Ga3P2As (space group F222, no. 22) | PBE | unit-cell edge length a 5.581 angstrom | cell parameter along the b axis 5.583 angstrom | unit cell dimension c 16.76 angstrom | crystal density 4.401 g cm⁻³ | mean distance to the closest neighbouring atom 2.408 angstrom
BaCaAu2Si2 (space group Pmm2, no. 25) | PBEsol | unit-cell edge length a 4.268 angstrom | cell parameter along the b axis 4.591 angstrom | unit cell dimension c 7.452 angstrom | crystal density 7.137 g cm⁻³ | mean distance to the closest neighbouring atom 2.735 angstrom
TaRuCoAl (space group P4mm, no. 99), at p = 6 GPa | PBEsol | unit-cell edge length a 3.040 angstrom | unit cell dimension c 5.749 angstrom | crystal density 11.50 g cm⁻³ | mean distance to the closest neighbouring atom 2.563 angstrom | smallest first-neighbour distance of cobalt 2.551 angstrom | maximum first-shell bond length around cobalt 3.040 angstrom
ordered Zr0.5Ti0.5N (space group P-6m2, no. 187), (0001) plane strained biaxially by -0.75% | PBEsol | unit-cell edge length a 3.025 angstrom | unit cell dimension c 5.274 angstrom | crystal density 6.638 g cm⁻³ | mean distance to the closest neighbouring atom 2.168 angstrom | smallest first-neighbour distance of nitrogen 2.146 angstrom | maximum first-shell bond length around nitrogen 2.232 angstrom
Si2GeSn (space group R3m) | PBE | unit-cell edge length a 4.110 angstrom | unit cell dimension c 20.33 angstrom | crystal density 4.145 g cm⁻³ | mean distance to the closest neighbouring atom 2.473 angstrom
stannite CuZn2GaS4, uniaxial strain ε = +1.5% along [001] | PBEsol | unit-cell edge length a 5.294 angstrom | unit cell dimension c 10.75 angstrom | crystal density 4.324 g cm⁻³ | mean distance to the closest neighbouring atom 2.291 angstrom | smallest first-neighbour distance of gallium 2.293 angstrom | maximum first-shell bond length around gallium 2.293 angstrom [lab value: unstrained CuZn2GaS4 (I-42m): a = 5.363, c = 10.587 Å (299 K, diffraction)]
TiSnSe4 (space group P3m1, no. 156), (0001) plane strained biaxially by -1% | PBE+D3(BJ) | unit-cell edge length a 3.639 angstrom | unit cell dimension c 12.14 angstrom | crystal density 5.755 g cm⁻³ | mean distance to the closest neighbouring atom 2.627 angstrom | smallest first-neighbour distance of selenium 2.574 angstrom | maximum first-shell bond length around selenium 2.680 angstrom
In2GaAlO6 (space group R3, no. 146), uniaxial strain ε = +1.5% along [0001] | PBE | unit-cell edge length a 5.214 angstrom | unit cell dimension c 14.44 angstrom | crystal density 6.186 g cm⁻³ | mean distance to the closest neighbouring atom 1.987 angstrom | smallest first-neighbour distance of indium 2.129 angstrom | maximum first-shell bond length around indium 2.334 angstrom
MgAl (space group R-3m, no. 166) | PBEsol | unit-cell edge length a 3.035 angstrom | unit cell dimension c 14.40 angstrom | crystal density 2.224 g cm⁻³ | mean distance to the closest neighbouring atom 2.972 angstrom | smallest first-neighbour distance of magnesium 2.972 angstrom | maximum first-shell bond length around magnesium 3.035 angstrom
HfSiC2 (space group R3m, no. 160), uniaxial strain ε = +1.5% along [1-100] | PBE | unit-cell edge length a 3.344 angstrom | unit cell dimension c 16.74 angstrom | crystal density 7.151 g cm⁻³ | mean distance to the closest neighbouring atom 1.977 angstrom | smallest first-neighbour distance of hafnium 2.110 angstrom | maximum first-shell bond length around hafnium 2.222 angstrom
CuPt-ordered In0.5Al0.5P (space group R3m, no. 160) | PBE | unit-cell edge length a 4.048 angstrom | unit cell dimension c 19.87 angstrom | crystal density 3.599 g cm⁻³ | mean distance to the closest neighbouring atom 2.427 angstrom
ordered W0.5Mo0.5O3 (space group P4/mmm, no. 123), at p = 2.5 GPa | r2SCAN | unit-cell edge length a 3.788 angstrom | unit cell dimension c 7.576 angstrom | crystal density 5.739 g cm⁻³ | mean distance to the closest neighbouring atom 1.892 angstrom | smallest first-neighbour distance of tungsten 1.894 angstrom | maximum first-shell bond length around tungsten 1.899 angstrom